SnSb (tin antimonide) (P6/mmm), pressurized to 6 GPa; LDA; V/N 24.7 Å³/atom; vs experiment: SnSb (Fm-3m) at ambient pressure: volume = 28.79 Å³/atom (diffraction)
In2GaTe2Se (Immm), +3% uniaxial strain along [010]; r²SCAN; V/N 27.5 Å³/atom
ScInN2 (scandium indium nitride) (R-3m); PBE+D2; average ε_∞ 8.967
Ni (Im-3m); PBEsol; near-Fermi-level density of states (DOS, window half-width ≈ 0.2 eV) 1.666 states/eV per atom; mean Fermi velocity ⟨v_F⟩ 2.631 10⁵ m/s; spin polarization near the Fermi level -69.53 %; largest local spin magnetic moment μ_spin 0.562 μB; vs experiment: Ni (Fm-3m): ordered moment = 0.6 μB (for Ni, reduced to saturation at 0 K)
Zn4C3 (R-3m); PBE; theoretical band-gap energy 0.00 eV
HfZrS2Se2 (P-3m1); PBE+D3(BJ) (remark: doubtful: the gap is so narrow that the bands may be crossed or inverted); theoretical E_g (direct) 0.940 eV
BaCaMg4Bi4 intermetallic (P2/m); HSE06; theoretical band-gap energy 0.97 eV
EuPd4Si4 (europium palladium silicide) (I4/m); PBE+U; largest local spin magnetic moment μ_spin 6.730 μB